{"compound": "Cs2Mg2Cl3I3", "space_group": "Pm, No. 6", "method": "DFT (PBEsol)", "hole mass (harmonic mean over directions) [m_e]": 0.742}
{"compound": "TaNbSb2", "space_group": "Imm2", "system": "(100) surface, 7.3 Å film", "method": "DFT-LDA", "work function [eV]": 4.65}
{"compound": "Sn3S2Se4", "space_group": "P3m1", "method": "PBE+D3(BJ)", "lattice constant a [Å]": 3.778, "lattice constant c [Å]": 17.79}
{"compound": "PtNiGe2 (100) surface", "space_group": "Pmn2_1, No. 31", "system": "5.4 Å slab", "method": "PET-MAD-S 1.6 (machine-learned potential)", "surface energy [J/m²]": 1.36}
{"compound": "Cu2Al5 (010) surface", "space_group": "P-1, No. 2", "system": "11.3 Å slab", "method": "WC", "density of states within about 0.2 eV of the Fermi level [states/eV per atom]": 0.355}
{"compound": "MgCd3O4", "space_group": "Pm-3m", "method": "hybrid DFT (HSE06)", "remark": "doubtful: the step to a band edge, which was taken from another method's bands, may not hold here", "calculated band gap [eV]": 1.20}
{"compound": "Ga3Sc2AlN6 (10-10) surface", "space_group": "P31m, No. 157", "system": "14.8 Å slab", "method": "MACE-MPA-0 (machine-learned potential)", "surface energy [J/m²]": 1.33}
{"compound": "ordered CoGe0.4Si0.6 (100) surface", "space_group": "C2/m, No. 12", "system": "6.0 Å slab", "method": "PET-OMat-S (machine-learned potential)", "surface energy [J/m²]": 0.54}
{"compound": "Au5Sb", "space_group": "R32", "method": "DFT-LDA", "density of states within about 0.4 eV of the Fermi level [states/eV per atom]": 0.281}
{"compound": "La8SnPb5", "space_group": "I-4", "method": "DFT (PBEsol)", "density [g/cm³]": 8.126, "mean distance to the nearest neighbour [Å]": 3.241, "lattice constant a [Å]": 9.753, "lattice constant c [Å]": 9.736, "mean distance from Pb to its 8 nearest neighbours [Å]": 3.381, "mean distance from Sn to its 8 nearest neighbours [Å]": 3.359}
{"compound": "WCrAl10", "space_group": "P312, No. 149", "system": "gallium on the aluminum site (site 2 of 5), 1/30 substitution", "method": "PET-OMAD-S (machine-learned potential)", "substitution energy [eV]": 0.40}
{"compound": "AuCu3Sn4 (010) surface", "space_group": "C2/m, No. 12", "system": "10.7 Å slab", "method": "DFT (PBE)", "density of states within about 0.2 eV of the Fermi level [states/eV per atom]": 0.390}
{"compound": "InAl3N3As", "space_group": "P3m1, No. 156", "system": "neutral vacancy on the arsenic sublattice, 32-atom supercell, +3% in-plane biaxial strain, (0001)-oriented in the ordered crystal's frame, pure-element reservoirs", "method": "DFT (PBEsol)", "defect formation energy [eV]": 1.00}
{"compound": "IrMn (110) surface", "space_group": "P4/mmm, No. 123", "system": "3.7 Å slab", "method": "DFT (PBE)", "remark": "doubtful", "largest spin moment on one atom [μB]": 3.236}
{"compound": "Sb4Se3Te3", "system": "P substituting for Te (site 3 of 3) in a sheet, 1 in 6", "method": "DFT (PBEsol)", "remark": "doubtful", "substitution energy [eV]": 1.19}
{"compound": "NiGaS2BrCl", "system": "atomically thin sheet", "method": "DFT-LDA", "net moment [μB per atom]": 0.00}
{"compound": "BaSrZrTiO6", "space_group": "Pmmm", "method": "DFT (PBEsol)", "shear modulus (Hill average) [GPa]": 101.3, "Young's modulus (Hill average) [GPa]": 253.9}
{"compound": "ordered NiGa0.5Al0.5 (110) surface", "space_group": "Fm-3m, No. 225", "system": "6.1 Å slab", "method": "WC", "work function [eV]": 4.68}
{"compound": "LiSi2N3", "space_group": "Cmc2_1, No. 36", "method": "DFT (PBEsol)", "calculated band gap [eV]": 5.00, "measured": "optical gap = 6.4 eV (the energy of exciton creation, at an unstated temperature, by diffuse reflectance)"}
{"compound": "ordered W0.8Mo0.2N", "space_group": "P-6m2, No. 187", "system": "neutral vacancy on the nitrogen sublattice (site 3 of 3), 40-atom simulation cell", "method": "DFT (PBEsol)", "mean outward shift of the defect site's first shell of neighbours [Å]": -0.045, "largest shift of a host atom [Å]": 0.088}
{"compound": "Na3ICl2", "space_group": "C2/c, No. 15", "method": "DFT (PBEsol)", "remark": "doubtful", "hole mass (harmonic mean over directions) [m_e]": 1.553}
{"compound": "HfZrSe2Te2", "space_group": "P2/m, No. 10", "method": "PBE+D3(BJ)", "density of states within about 0.2 eV of the Fermi level [states/eV per atom]": 0.211}
{"compound": "HfZrSnSe6", "space_group": "P312, No. 149", "system": "atomically thin sheet, 1 monolayer", "method": "PBE+D3(BJ)", "ionization potential [eV]": 5.72}
{"compound": "GaB2Al3N6", "space_group": "P31m, No. 157", "system": "mercury on the boron site, 25% Hg-doped", "method": "DFT (PBEsol)", "net spin moment of the cell [μB]": 0.991, "largest spin moment on one atom [μB]": 0.163}